Computed values

- monoclinic Sc3AlN4 [C2/m]: DFT (PBE) shortest distance between two atoms 2.136 Å
- PdZnAl, (110) slab, about 8 Å thick, with Ga for the outermost Zn: DFT (PBEsol) density of states within about 0.2 eV of the Fermi level 0.441 states/eV per atom
- fcc thorium: DFT (PBEsol) bulk modulus 62 GPa; vs experimental value: bulk modulus = 54 GPa (fcc)
- trigonal W2MoN3 [P3m1], neutral tungsten monovacancy (site 1 of 4), 48-atom cell, from the pure elements: DFT (PBE) formation energy 1.22 eV
- In4Ga3As7 [Cm], neutral In vacancy (site 2 of 4), 42-atom cell: r2SCAN+rVV10 largest spin moment on one atom 0.140 μB
- NbW2Mo [C2/m], neutral W vacancy, 32-atom cell, from the pure elements: DFT (PBE) (remark: doubtful) formation energy 3.93 eV
- orthorhombic Mg3ZnO4 [Pmmm], indium substituting for magnesium (site 1 of 2), 16.7% In: DFT (PBEsol) lattice constant a 3.076 Å, lattice constant b 4.348 Å, lattice constant c 6.131 Å, mean distance from the doped site to its 6 nearest neighbours 2.252 Å, change in volume per atom 8.523 %
- 2H-tungsten(IV) sulfide, freestanding sheet, 3 layers: rev-vdW-DF2 calculated smallest direct gap 1.824 eV; vs experimental value: WS2 (P63/mmc): smallest direct gap = 1.97 eV (roughly, as the A exciton's energy, at an unstated temperature, by spectroscopic ellipsometry, on exfoliated multilayer flakes)
- trigonal In2SeS [P3m1]: PBE+D3(BJ) formation energy -0.53 eV per atom
- BiSbSe3, freestanding sheet: PW91 calculated band gap 0.63 eV
- Sn3SeTe2 [P-3m1], neutral Te vacancy, 24-atom cell, from the pure elements: DFT (r2SCAN) formation energy 1.87 eV
- breithauptite (nickel monoantimonide) [P63/mmc], (11-20) surface plane, 5.9 Å film: DFT (r2SCAN) surface energy 1.11 J/m²
- Ga4AlN3P2 [R3m], (11-20) surface, 6.8 Å film: DFT (r2SCAN) electron affinity 3.84 eV
- burnt lime, (110) surface plane, 3.4 Å film: DFT (PBE) electron affinity 1.53 eV; vs experimental value: CaO (Fm-3m): electron affinity = 1 eV
- TiSi [Cmmm], (100) surface, 5.4 Å film: DFT (PBEsol) (remark: doubtful: it includes the strain energy of another functional's geometry) surface energy 1.79 J/m²
- cubic Mg4Ag3Au [Im-3m], neutral magnesium-on-gold antisite, 64-atom cell: DFT (r2SCAN) mean outward shift of the defect site's first shell of neighbours 0.111 Å, largest shift of a host atom 0.111 Å
- CaH2 [Fm-3m]: DFT (PBEsol) lattice constant a 5.364 Å, density 1.811 g/cm³, mean distance to the nearest neighbour 2.323 Å, shortest distance between two atoms 2.323 Å; vs experimental value: CaH2 (Pnma): density = 1.9 g/cm³ (298 K)
- orthorhombic titanium orthosilicate [Cmmm], (010) surface plane, 12.7 Å film: DFT (PBE) electron affinity 6.49 eV
- monoclinic W3S4Se2 [Cm], freestanding sheet, 1 layer: r2SCAN+rVV10 (remark: doubtful: it includes the strain energy of another functional's geometry) formation energy -0.78 eV per atom
- In2AlSb3 [P3m1]: DFT (PBEsol) lattice constant a 4.527 Å, lattice constant c 11.08 Å, density 5.250 g/cm³, mean distance to the nearest neighbour 2.742 Å, shortest distance between two atoms 2.667 Å
- monoclinic Al6P3SbAs2 [Pm]: DFT (PBE) electron effective mass 0.31 electron masses
- monoclinic hafnium zirconate [P21], (001) surface plane, 10.4 Å film: WC calculated band gap 3.45 eV
- h-ZrRuP [P-62m], (10-10) surface, 5.6 Å film: DFT (PBEsol) density of states within about 0.2 eV of the Fermi level 0.827 states/eV per atom
- triclinic Sc8InGaAl2N12 [P-1], neutral nitrogen monovacancy (site 6 of 6), 24-atom cell: DFT (r2SCAN) mean outward shift of the defect site's first shell of neighbours 0.060 Å, largest shift of a host atom 0.066 Å